cubic Ni2ZrSn in Fm-3m by LAK → V/N 16.1 Å³/atom [experiment: volume 15.45 Å³/atom (diffraction)]